Computed values

Q: What does PBE0@PBE give for HfCl4 (P2/c) (+1.5% biaxial strain in the (001) plane)?
A: The computed Eg is 6.24 eV.

Task: estimate the GFN1-xTB (tight binding) result for WMo2S4Se2 (Cm).
Answer: computed Eg 1.71 eV

Task: estimate the HSE06 result for a sheet of TiSSe (on the lattice of HfSSe).
Answer: computed Eg 0.93 eV

Q: What does GW (G0W0@PBE) give for K2SiF6 (Fm-3m) (+1% biaxial strain in the (111) plane)?
A: The computed Eg is 12.34 eV.
In experiments on unstrained K2SiF6 (Fm-3m), the optical gap is 9.6 eV (powder, 7.3 K, exciton peak in synchrotron VUV luminescence excitation spectrum).

Task: estimate the PBE result for MgHfSi (P6_3/mmc).
Answer: computed Eg 0.00 eV

Q: What does r2SCAN give for Ti2Cd (I4/mmm)?
A: The computed Eg is 0.00 eV.

Q: What does GLLB-SC give for Mg2Cd2SeTe3 (Fmm2) (+2.4% biaxial strain in the (001) plane)?
A: The computed Eg is 2.50 eV.

Task: estimate the r2SCAN result for Al3PAs2 (P3m1).
Answer: computed Eg 1.74 eV

Q: What does PBE give for CaTiO3 (Imma)?
A: The computed Eg is 2.18 eV.
When CaTiO3 (Pnma) is measured, the band gap is 3.24 eV (powder, diffuse reflectance).

Q: What does TPSS give for Li5TaO5 (C2/m) (+1.5% uniaxial strain along [100])?
A: The computed Eg is 3.87 eV.

Q: What does GLLB-SC give for ilmenite-type MgSnO3?
A: The computed Eg is 5.31 eV.
As measured, MgSnO3 (phase not stated) has an optical gap of 3.38 eV (film, direct allowed, spray-deposited from 1:1 Mg:Sn solution, annealed at 500 C, Tauc plot).

Q: What does PBE0@PBE give for ordered Hf0.75Zr0.25O2 (P-4m2)?
A: The computed Eg is 7.10 eV.

Task: estimate the HSE06 result for In2GaAlO6 (R3) (on the lattice of Sc2GaAlO6).
Answer: computed Eg 4.25 eV

Q: What does PBE+rVV10L give for HgSiN2 (I-42d) (at 2.5 GPa)?
A: The computed Eg is 0.67 eV.

Task: estimate the PBE0 result for ScInGa2O6 (R3) (-0.75% biaxial strain in the (0001) plane).
Answer: computed Eg 5.30 eV

Task: estimate the rev-vdW-DF2 result for ordered Ge0.25Si0.75C (Pmm2) (-2% biaxial strain in the (001) plane).
Answer: computed Eg 0.00 eV

Q: What does HSEsol give for ordered In0.5Ga0.5N (P3m1) (at 4 GPa)?
A: The computed Eg is 1.35 eV.
Experimentally, In0.5Ga0.5N (alloy, wurtzite, P63mc) has a band gap of 1.75 eV (film, 295 K, optical absorption).

Task: estimate the HSE06@PBE result for SnGe2Si3N8 (Pm).
Answer: computed Eg 3.76 eV

Q: What does PBEsol give for In2GaTe2Se (P3m1) (-3% biaxial strain in the (0001) plane)?
A: The computed Eg is 0.00 eV.

Q: What does HSE06@PBE give for InAl5N6 (Cm)?
A: The computed Eg is 3.92 eV.

Task: estimate the B3LYP result for Cs2AuCuO2 (C2/m).
Answer: computed Eg 2.63 eV

Q: What does HSE06 give for SbFeCTe (Pmn2_1) (on the lattice of RuFeCTe)?
A: The computed Eg is 0.00 eV.

Q: What does PBEsol give for SbGa3N2P2 (Pm) (at 20 GPa)?
A: The computed Eg is 0.00 eV.

Q: What does PBE give for Pd3NiGe2Si2 (Pm) (-1.5% uniaxial strain along [100])?
A: The computed Eg is 0.00 eV.